[GGA-PBEsol] CuCrO4 (Cmcm), +1.6% uniaxial strain along [100] (remark: doubtful: this method may have relaxed the cell to another structure than the given one): volume = 12 Å³ per atom
[MACE-MPA-0+D3(BJ) (machine-learned potential)] SnIBr2 (C2/m), -1% biaxial strain in the (001) plane: volume = 42 Å³ per atom
[r2SCAN+D3(BJ)] monoclinic C4H8N2O3 (P2_1), P = 3 GPa: volume = 7 Å³ per atom [lab value: C4H8N2O3 (P21) at ambient pressure: volume = 8.03 Å³/atom (90 K, diffraction)]
[PET-OMat-S (machine-learned potential)] tetragonal VZr8 (I4/mmm): volume = 22 Å³ per atom
[rVV10] trigonal P4Se7Si (P-3m1): volume = 22 Å³ per atom
[r2SCAN meta-GGA] trigonal Ge2SeSnTe2 (P-3m1): volume = 27 Å³ per atom
[rev-vdW-DF2] Hf2VSe4Te2 (C2/m), at 1.5 GPa: volume = 24 Å³ per atom
[GGA-PBEsol] tetragonal zinc dibromide (I-42d): volume = 30 Å³ per atom [lab value: ZnBr2 (I41/acd): volume = 29.42 Å³/atom (diffraction)]
[rev-vdW-DF2] skippenite (Bi2Se2Te) (R-3m): volume = 31 Å³ per atom [lab value: volume = 29.43 Å³/atom (diffraction)]
[SG4] orthorhombic BaCaCdP2 (Cmc2_1): volume = 26 Å³ per atom
[r2SCAN+rVV10] orthorhombic silicon monotelluride (Cmc2_1), uniaxially strained by -0.75% along [001]: volume = 29 Å³ per atom
[r2SCAN+D3(BJ)] monoclinic magnesium metagermanate (P2_1/m), P = 2 GPa: volume = 11 Å³ per atom [lab value: MgGeO3 (C2/c) at ambient pressure: volume = 10.88 Å³/atom (293 K, diffraction)]